With r2SCAN, we obtain for MgIn2SnO6 (P-6m2, #187) a calculated direct gap E_g,dir of 0.519 eV.
With rev-vdW-DF2, we obtain for GeBi4Te7 (P-3m1, #164) (under uniaxial strain of +3.6% in the [11-20] direction, other dimensions fixed) a calculated direct gap E_g,dir of 0.304 eV. When unstrained GeBi4Te7 (layered, alternating Bi2Te3 quintuple and GeBi2Te4 septuple layers, PbBi4Te7 type, P-3m1) is measured, the band gap is 0.17 eV (single crystal, 23 K, ARPES).
With HSE06, we obtain for wurtzite beryllium monoxide (P63mc, #186) (shear strain of +2.25% between the [0001] and [11-20] directions) a calculated direct gap E_g,dir of 9.465 eV. Experiment gives unstrained BeO (P63mc) a band gap of 10.6 eV.
With PBE0, we obtain for aluminum orthovanadate (P-421m, #113) (pressure: 12 GPa) a calculated direct gap E_g,dir of 2.994 eV.
Calculations on KNaSe (F-43m) (on the lattice of RbNaSe) with PBE+D3(BJ)+SOC yield a calculated direct gap E_g,dir of 1.870 eV.
Calculations on ilmenite-type zinc metatitanate (R-3, #148) with PBE yield a calculated direct gap E_g,dir of 3.060 eV. Experiment gives it a band gap of 3.1 eV.
Calculations on 27R-carborundum (-2.4% [1-100] uniaxial strain) with GFN1-xTB (tight binding) yield a calculated direct gap E_g,dir of 3.075 eV. As measured, unstrained SiC (cubic, F-43m) has a smallest direct gap of 6.0 eV (300 K).
Calculations on YSc4N5 (C2/m, #12) with mBJ yield a calculated direct gap E_g,dir of 1.714 eV.
Calculations on InAlN2 (I41/amd) (at 9 GPa) with LDA yield a calculated direct gap E_g,dir of 2.211 eV. In experiments on Al0.5In0.5N (alloy, wurtzite, P63mc), the optical gap is 2.56 eV (film, sputtered on sapphire, degenerate n-type 10^20-10^21 cm-3, Burstein-Moss shifted).
With PBE+D3(BJ), we obtain for In3Al2P5 (R3m, #160) (constrained to the Ga3Al2P5 lattice) a calculated direct gap E_g,dir of 1.951 eV. Measurements on In3Al2P5 (alloy, P63mc) find a band gap of 2.23 eV (nanostructure, 300 K, photoluminescence).
Calculations on ScAl4BN6 (P3m1) with HSE06 yield a calculated direct gap E_g,dir of 3.614 eV.
Calculations on a 2D sheet of SnBi2Se2Te2 with HSE06 yield a calculated direct gap E_g,dir of 0.699 eV.
With PBE, we obtain for zinc metasilicate (Pmn21, #31) a calculated direct gap E_g,dir of 2.636 eV.
With GW (G0W0@PBE), we obtain for B1 lithium hydride ((111) biaxial strain, ε = -3%) a calculated direct gap E_g,dir of 4.774 eV.
With r2SCAN, we obtain for cubic hafnium dioxide a calculated direct gap E_g,dir of 4.020 eV. Experiment gives HfO2 (phase not stated) a smallest direct gap of 5.9 eV.
Calculations on scandium orthotantalate (P-4m2, #115) with HSE06 yield a calculated direct gap E_g,dir of 4.287 eV.
With PBE, we obtain for ScCu3In2O6 (C2/m, #12) (-2.25% [100] uniaxial strain) a calculated direct gap E_g,dir of 1.322 eV.
Calculations on Sc2GaAlO6 (Cm, #8) with vdW-DF-cx yield a calculated direct gap E_g,dir of 3.823 eV.
Calculations on Rb2LiRhBr6 (P-3m1) with PBE yield a calculated direct gap E_g,dir of 1.482 eV.
Calculations on a 2D sheet of BiSbSe3 (biaxially strained in plane by +2.4%) with PBEsol yield a calculated direct gap E_g,dir of 0.694 eV.
With r2SCAN0, we obtain for Li3GaAs2Mo2O14 (P-1, #2) a calculated direct gap E_g,dir of 5.424 eV.
With PBEsol, we obtain for GaAl3N4 (Cm, #8) ((001) biaxial strain, ε = +1.2%) a calculated direct gap E_g,dir of 3.292 eV. When Al0.75Ga0.25N (alloy, wurtzite, P63mc) is measured, the band gap is 5.25 eV (film, 300 K, deep-UV photoluminescence).
With PW91, we obtain for La3ReO8 (Cmcm, #63) a calculated direct gap E_g,dir of 1.893 eV.
Calculations on GaAl2P2As (Imm2, #44) (shear strain of +4.5% between the [001] and [100] directions) with PBE0@PBE yield a calculated direct gap E_g,dir of 2.888 eV.
With r2SCAN+rVV10, we obtain for Mg3ZnO4 (Cmmm, #65) a calculated direct gap E_g,dir of 3.912 eV.
With LDA, we obtain for PbSrZr2O6 (Fm-3m) a calculated direct gap E_g,dir of 3.115 eV.
With PBEsol, we obtain for hafnium zirconate (Cmmm, #65) a calculated direct gap E_g,dir of 3.582 eV.
Calculations on Cs2LiBiBr6 (P4/mmm) with HSE06 yield a calculated direct gap E_g,dir of 1.377 eV.
With HSE06@PBE, we obtain for SnSi2O6 (C2) a calculated direct gap E_g,dir of 5.296 eV.
Calculations on Ge2BiSbSe5 (R3m, #160) with r2SCAN+rVV10 (remark: doubtful: the gap is so narrow that the bands may be crossed or inverted) yield a calculated direct gap E_g,dir of 0.234 eV.
With HSE06, we obtain for MgZn3O4 (P-43m) (+1.5% uniaxial strain along [001]) a calculated direct gap E_g,dir of 2.903 eV. As measured, Mg0.25Zn0.75O (alloy, wurtzite, P63mc) has a band gap of 3.8 eV (film, 300 K, optical absorption).
With SCAN, we obtain for 1T-platinum disulphide (constrained to the PtSe2 lattice) a calculated direct gap E_g,dir of 0.781 eV.